First-principles data

Formula & Symmetry & System & Method & Remark & Result & experiment \\
\hline
α-quartz SiO2 & P3221 & C on Si's site next to Mg on Si's site, charge -2, C1 symmetry & r²SCAN & - & shortest C–O bond length at the defect 1.274 Å; net integrated spin magnetization 0 μ_B & - \\
bare Ge(100), with buckled dimers (p(2×2)) & - & surface Ge atom (bonded to 3 Ge, and to I of the adsorbate; 0.5 Å below the adsorbate-free surface's top heavy atom; one of 2 alike) beside reacted SiH2I2 (split into H2ISi (on Ge) and I (on Ge)), coverage 0.78 per nm² & r2SCAN+rVV10 & other products may be lower & minimum Ge–Ge bond length 2.46 Å; longest Ge-Ge bond distance 2.52 Å; interatomic distance of the Ge-I bond (substrate to adsorbate) 2.58 Å & - \\
NaHg & Cmcm & axes c < a < b & r²SCAN & - & a-axis length 7.177 Å; lattice parameter b 10.758 Å; cell parameter along the c axis 5.203 Å & a = 7.19, b = 10.79, c = 5.21 Å (diffraction, on the paper's own axes) \\
cristobalite-like germanium diselenide & I-42d, tetragonal & tungsten dopant on a germanium site (W_Ge) & HSE06 & a further charge may be stable & minimum stable charge state -2 e & - \\
gaseous BH(NH3) & - & name: amminehydridoboron & ωB97X-D3(BJ) & a ground state's spin is unsure & net Hirshfeld charge on the B atom -0.27 e; Hirshfeld net atomic charge of the lone H substituent at the central B -0.11 e; Hirshfeld charge of the ammine ligand 0.38 e & - \\
the aqueous cleavage of the Si-O bond of Si(CH3)2F-OSiH3 (a cluster model of a low-k organosilicate) by water & - & 3 further explicit waters, in pure water, associative path & PBE0-D3(BJ)/SMD//B3LYP-D4 & this method missed its lab check & ΔGRC relative to isolated reactants (T = 25 °C) 24.4 kJ/mol; first transition-state Gibbs energy referenced to infinitely separated reactants (silicon–oxygen bond formation and 2 hydrogen transfers, 25 °C) 103.0 kJ/mol; free energy of the adduct intermediate relative to the isolated reactants at 25 °C 93.1 kJ/mol; Gibbs energy ΔG of the post-reactive complex relative to the reactants at infinite separation (25 °C) 24.6 kJ/mol & - \\
Ni2Al3 & P-3m1, trigonal & V_Ni–C complex, C next to 4 Al & r²SCAN & - & QTAIM atomic charge q(C) -2.64 e; QTAIM atomic basin volume of C 19.7 Å³ & - \\
bare amorphous Al2O3 & - & reaction MoF6 → MoF5* + F*, 1.11 nm² cell & HSE06-D3(BJ)//r2SCAN+rVV10 & not checked against measurements; one patch of a glass that a learned potential made & final-state energy with products adsorbed, relative to reactants at infinite separation -2.58 eV & - \\
a-Si3N4 with 4.3 NH2/nm² and 4.3 NH/nm² & - & tricarbonyl(cycloheptatriene)molybdenum adsorbed on a full inhibitor layer of acetylacetone (enol) (bound by Hacac + NH2* → C5H7O2* + NH3; 3.4 per nm²), 1.16 nm² cell & r2SCAN+rVV10 & one patch of a glass that a learned potential made; the slab has a lower form & shortest distance from the molecule's H to an inhibitor's O 2.35 Å; Mo height of the precursor above the pristine layer's top heavy atom 2.5 Å; net Bader charge on the adsorbed molecule -0.02 e & - \\
Ge–Ge oxidation by H2O2(aq) in the Ge(GeH3)2(OH)-GeH3 cluster model of Ge & - & 3 further explicit waters, etchant at 1 mol/L, one-step oxidation & LC-ωPBE-D3(BJ)/SMD//B3LYP-D4 & this method missed its lab check; the change with temperature is unreliable; B3LYP-D4 and ωB97M-V disagree, so the saddle may be misplaced; ωB97M-V's barriers for Ge and SiGe are far above those from measured etch rates & log10 of the per-bond transition state theory rate in s⁻¹ at 80 °C in 1 M etchant -16.7 & - \\
wurtzite-structure GaN containing 8.33 at.% beryllium and 8.33 at.% silicon relative to total cations & - & stress-free, one quasi-random Ga40Be4Si4N48 cell & r²SCAN & the same calculation in r2SCAN+rVV10 missed its lab check & high-frequency relative permittivity ε∞ perpendicular to c 5.21; ε∞ parallel to c 5.39 & - \\
amorphous InGaZnO4 of low density (5.53 g/cm³) & - & In atom (bonded to 6 O; 3.78 Å from the defect) at an O vacancy holding two H (charge 0; as two H on metals; the missing O was bonded to 2 In and 2 Zn; nearest metals In at 2.0 Å, Zn at 2.2 Å, In at 2.3 Å, Zn at 2.5 Å and Zn at 3.5 Å) & r²SCAN & not checked against measurements; a learned potential made the glass; with the core hole its sign may differ & initial-state contribution to the In 1s binding energy shift from the average over In atoms in the defect-free film -0.31 eV; initial-state In 1s core-level binding energy shift relative to the same atom in the defect-free structure -0.07 eV & - \\
one Pt atom on free-standing pristine monolayer 1T-ZrS2 & - & at the transition state for passing through & r2SCAN+rVV10 & - & energy penalty for distorting the sheet 2.68 eV & - \\
anatase (titania) & - & nitrogen dopant on an oxygen site (N_O), charge +2, spin 1/2, about Cs symmetry, nucleus: O with 1 N at 1.37 Å and 2 Ti at 1.96 to 2.09 Å, 1.37 Å from the atom with the most spin & r2SCAN on HSE06 geometries & this charge is never the stable one; in a test radical the isotropic part was over 25% off the all-electron value & ¹⁷O A_iso -42.7 MHz; ¹⁷O dipolar hyperfine coupling T (A∥ = a_iso + 2T) -46.6 MHz & - \\
ordered Hf0.5Zr0.5O2 & Cmmm, orthorhombic & indium dopant on a zirconium site (In_Zr) & r2SCAN with HSE06 band edges + a polaron self-interaction correction & the host's gap may be too narrow; this method missed its lab check & (0/-1) charge transition level above the VBM 0.63 eV; (0/-1) charge transition level below the CBM 4.67 eV & - \\
wurtzite AlN & P63mc & Sb on N's site, charge 0, atom: Al with 4 N at 1.92 to 1.94 Å, 3.1 Å from the defect & HSE06 ΔSCF on r2SCAN geometries & such values missed their lab check, which had only other elements & Al 2p core-level shift relative to the perfect crystal 0.38 eV & - \\
diamond cubic silicon & Fd-3m, cubic & chlorine on a lattice site (Cl_Si), net spin 1 μB at charge +2 and 0 μB at charge +1 & HISS & the spin is unsure; may be a broken-symmetry spin state; such barriers missed their lab check, and real ones can be far lower & classical hole-capture energy barrier from the crossing of the configuration-coordinate curves, initial charge +1 0.32 eV; hole capture barrier from Marcus theory (initial charge state +1) 0.02 eV & - \\
gaseous WI3⁺ & - & triplet, cation of: tungsten triiodide & PBE0-D3(BJ)//ωB97X-D3(BJ) & the singlet is spin-contaminated, so the true gap may differ much; a ground state's spin is unsure & ΔE(triplet → singlet) excluding zero-point energy 0.23 eV & - \\
Sc-substituted AlN in the zinc blende structure, with a Sc cation site fraction of 66.7% & - & stress-free, one quasi-random Sc32Al16N48 cell & r²SCAN & not checked against measurements & energy relative to the rock salt phase 285.3 meV per formula unit & - \\
gas-phase reaction [In(SiH3)3]2 → 2 In(SiH3)3 & - & - & PBE0-D3(BJ) & not checked against measurements & dissociation enthalpy at 298 K 82.9 kJ/mol; reaction entropy change at 298 K, 1 bar 188 J/(mol K) & - \\
bixbyite indium(III) oxide & - & aluminum dopant on an indium site (Al_In), S6-symmetric In site, neutral, 1e20 defects/cm³, 300 K, relaxation-time approximation & HSE06 (partly with r2SCAN force constants) + T-matrix and Boltzmann transport & the same calculation in r2SCAN missed its lab check & cut-off frequency below which phonon modes account for 50% of the lattice heat conduction 1.5 THz; MFP below which phonons contribute 50% of the lattice thermal conductivity 120 nm & - \\
4H-silicon carbide & - & diffusion of carbon-site oxygen via carbon vacancies, path: the lowest for long-range travel within one plane, charge 0 & HSE06 & a rival form or path lies close; not checked against measurements & minimum eigenvalue of ΔPij = Pij(saddle) − ⟨Pij(ground state)⟩, averaged over orientations, P being the elastic dipole tensor (positive for expansion) -13.5 eV; second-largest eigenvalue of the migration dipole tensor P_sad − ⟨Pgs⟩, ground state averaged over its orientations, positive sign for dilation 6.4 eV; max. principal value of the migration dipole tensor, transition state minus orientational average of the ground state (> 0 for expansion) 17.3 eV & - \\
polar o-ZrO2 with 3.12% of the cations replaced by Sr and 1.56% of the O sites left vacant as compensation & - & (001) film at +2% biaxial strain, one quasi-random Zr31SrO63 cell, uniform polarization reversal with the polar and spacer layers swapping roles & HSE06 on r2SCAN+rVV10 geometries & not checked against measurements; the path passes a structure below both polar states; may be too low, as this method's own top may lie elsewhere & barrier height for polarization switching 9.9 meV per formula unit & - \\
Ti(N(CH3)2)2(HCl)N adsorbed on N/Ti-terminated TiN(100) & - & - & r2SCAN+rVV10//rev-vdW-DF2 & the same calculation in rev-vdW-DF2 missed its lab check; some starts fell apart, so it may be short-lived & ΔE_form, energy zero set by solid Ti and CH4, NH3, HCl and H2 gases 3.07 eV & - \\
wurtzite zinc(II) oxide & - & antimony dopant on a zinc site (Sb_Zn), in its lowest form at each charge & HSE06 & not checked against measurements & (+3/+1) charge transition level above the VBM 1.55 eV; shift per unit pressure of the (+3/+1) defect level measured from the valence band edge, ET − EV -26 meV/GPa; pressure coefficient of EC − ε(+3/+1) 42 meV/GPa & - \\
t-Hf0.5Zr0.5O2:Sc (P42/nmc) with 6.25% Sc on the cation sublattice and 1.56% charge-compensating V_O on the O sublattice & - & clamped to the polar phase's (001) plane at -3% biaxial strain, in its own lowest orientation, one quasi-random Hf15Zr15Sc2O63 cell & LDA & not checked against measurements & shortest pseudocubic lattice parameter 4.846 Å; length of the middle pseudocubic axis 5.031 Å; longest pseudocubic lattice constant 5.129 Å & - \\
the first intermediate in the aqueous cleavage of the Si-Si bond of Si(SiH3)F2-SiH3 (a cluster model of silicon) by HF & - & 6 further explicit waters, etchant at 1 mol/L, associative path; at this point: adduct & B3LYP-D4/C-PCM & - & interatomic distance r(Si-Si) for the bond to the departing group 2.352 Å & - \\
the aqueous cleavage of the Si-O bond of Si(OH)3-OSiH3 (a cluster model of SiO2) by water & - & 1 further explicit water, in pure water, associative path & ωB97M-V/C-PCM//B3LYP-D4 & this method missed its lab check; the change with temperature is unreliable & common logarithm of the transition-state theory (TST) rate per bond per second in pure water at 80 °C -5.9; common logarithm of the transition-state theory (TST) rate per bond per second in pure water at 160 °C -4.1 & - \\
a-InGaZnO (In:Ga:Zn = 3:1:2) & - & Ga atom (bonded to 4 O; to 5 O without the defect; 2.81 Å from the defect) at interstitial H (charge +1; as a hydroxyl; nearest metals In at 2.6 Å, In at 2.6 Å, In at 2.7 Å, Ga at 2.8 Å and Ga at 2.9 Å) & HSE06 on r2SCAN geometries & such values missed their lab check; a learned potential made the glass & ⁷¹Ga NMR quadrupolar coupling parameter C_Q 21.7 MHz & - \\
h-BN & P63/mmc & interstitial Fe & HSE06 & - & closest iron–nitrogen distance, charge state +2 2.24 Å; closest iron–boron distance, charge state 0 2.23 Å & - \\
Sb replacing Si at the Σ3 (112)[1-10] symmetrical tilt grain boundary in C1 CoSi2 & - & substituting for Si 1.2 Å from the boundary plane, one solute atom per 1.04 nm² & r²SCAN & not checked against measurements & solute binding energy relative to a substitutional site in bulk CoSi2, negative if bound -0.02 eV & - \\
the reaction MoOCl4* → MoCl4* + O* on Mo(110) precovered with 5.3 H per nm² & - & 1.12 nm² cell & harmonic transition-state theory on optB88-vdW//rev-vdW-DF2 & the same calculation in rev-vdW-DF2 missed its lab check on clean surfaces' barriers; the saddle has no imaginary mode on a rigid slab; may be too fast, as any rise to the separated fragments isn't counted & log10 of the probability of reaction per impinging gas molecule at 300 °C, provided the layer does not block it 0.0 & - \\